Simulation summary

At the PBEsol level, Sc$_{2}$S$_{3}$ (discandium trisulfide) (R$\bar{3}$c) ((11$\bar{2}$0) in-plane biaxial strain of -0.8%) shows a lowest optical phonon at the zone centre (negative if imaginary) of 104.8 cm⁻¹, a mean electronic relative permittivity of 8.805 and a long-wavelength refractive index (mean over directions) of 2.967.
According to GW (G0W0@PBE), alpha-PbO2-type silicon(IV) oxide has a computed band gap of 8.28 eV. As measured, SiO2 (quartz, P3121) has a band gap of 9.0 eV (approximate).
At the PBEsol level, orthorhombic divanadium pentoxide (Pmmn) ((001) in-plane biaxial strain of +1%) shows a volume of 12.6 Å³/atom. In the lab, unstrained V2O5 (Pmmn) shows a volume of 12.80 Å³/atom (292 K, diffraction).
At the LDA level, H$_{2}$AsPZrO$_{6}$ (P3) shows a formation energy of -2.09 eV/atom.
According to HSE06, Au$_{7}$Co (Fm$\bar{3}$m) (remark: not the ground state) has a bulk modulus of 145 GPa.
According to r2SCAN, MnNiSi$_{4}$ (P4/mmm) has a density of states within about 0.2 eV of the Fermi level of 0.449 states/eV per atom.
According to r2SCAN+D4, Ra$_{2}$SrCaBr$_{8}$ (C2/m) has a highest zone-centre vibration of the computed cell of 158.6 cm⁻¹ and an energy of mixing from RaSrBr4 and RaCaBr4 in the R-3m structure of 1.483 meV/atom.
According to PBEsol, BaAu$_{2}$Ga$_{2}$ (I4/mmm) has a density of states within about 0.2 eV of the Fermi level of 0.570 states/eV per atom.
According to PBEsol, Y$_{2}$SbTe (C2/m) has a volume of 28.3 Å³/atom.
According to LDA, YGaAl3N5 (Imm2) (+0.5% biaxial strain in the (100) plane) has an energy relative to the unstrained cell of 0.654 meV/atom and a mean in-plane stress, positive in tension of 1.921 GPa.
At the PBEsol level, BaSr$_{2}$CaTe$_{4}$ (P2/m) ((100) in-plane biaxial strain of -0.5%) shows a computed band gap of 1.42 eV.
At the PBEsol level, PbGeSi$_{3}$ (R3m) (lattice fixed to that of SnGeSi$_{3}$) shows a lowest optical phonon at the zone centre (negative if imaginary) of 29.72 cm⁻¹.
According to PBEsol, CsNiH (Cmcm) (remark: without LO-TO splitting) has a highest zone-center phonon of 1492 cm-1.
According to PBEsol, chalcopyrite silver indium disulfide (+2% strain applied along the [100] axis) has a volume of 23.9 Å³/atom. Measurements on unstrained AgInS2 (I-42d) find a volume of 24.16 Å³/atom (diffraction).
At the optB86b-vdW+U level, CdZn4Te5 (R3m) shows an electron effective mass of 0.09 m_e.
According to SevenNet-0+D3(BJ) (machine-learned potential), Ga$_{4}$Se$_{3}$S (P6$_{3}$mc) ((0001) in-plane biaxial strain of -2.4%) has a lowest optical phonon at the zone centre (negative if imaginary) of 10.40 cm⁻¹.
According to vdW-DF-cx, HfTi$_{2}$S$_{6}$ (P$\bar{3}$1m) (-1.5% biaxial (0001) strain at constant perpendicular cell length) has an energy relative to the unstrained cell of 5.291 meV/atom and a mean in-plane stress, positive in tension of -2.850 GPa.
At the r2SCAN level, NbW5 (P-1) shows a computed band gap of 0.00 eV.
At the optB86b-vdW level, Pd$_{3}$MoSe$_{5}$ (R3) (remark: doubtful: it includes the strain energy of another functional's geometry) shows a formation energy of -0.09 eV/atom.
At the HSE06+D3 level, TiP$_{2}$O$_{6}$F$_{2}$ (P$\bar{3}$m1) shows a computed smallest direct gap of 4.128 eV.
At the r2SCAN+D3(BJ) level, Zn$_{2}$SCl$_{2}$ (P$\bar{3}$m1) (remark: without LO-TO splitting) shows a highest zone-center phonon of 299 cm-1.
At the HSE06 level, Sr$_{2}$AuO$_{2}$Br (R$\bar{3}$m) shows a computed smallest direct gap of 3.877 eV.
According to WC, SrMg$_{2}$Pt (R3m) (remark: doubtful: it includes the strain energy of another functional's geometry) has a formation energy of -0.49 eV/atom.
According to r2SCAN, Mg2ScWS3O3 (P1) has a lattice constant a of 5.670 Å, a lattice constant b of 5.760 Å, a lattice constant c of 6.126 Å, a density of 4.434 g/cm³ and a mean distance to the nearest neighbour of 2.082 Å.